Calculated properties

At the r²SCAN level, LiCrGe2O6 in C2/c shows a V/N of 11.1 Å³ per atom. In experiments on LiCrGe2O6 (P21/c), the volume is 10.79 Å³/atom (295 K, diffraction).
At the r²SCAN+rVV10 level, BaCoSi2 in Pmmn, no. 59 shows a V/N of 20.0 Å³ per atom.
According to MACE-MPA-0 (machine-learned potential), In5NP2Sb2 in Cm, no. 8 has a V/N of 27.7 Å³ per atom.
According to HSE06, Ag2Al2Se3S in C2 has a V/N of 23.8 Å³ per atom.
At the HSE06 level, Au4BiK8P2Sb in Imm2, no. 44 shows a V/N of 32.3 Å³ per atom.
At the PBEsol level, Ba2CaO6Se in Fm-3m, no. 225 shows a V/N of 13.6 Å³ per atom.
According to BEEF-vdW, NbSe4W in Pmma, no. 51 has a V/N of 22.8 Å³ per atom.
At the PET-MAD-S 1.6 (machine-learned potential) level, Br2CsF in P4/mmm, no. 123 shows a V/N of 33.6 Å³ per atom.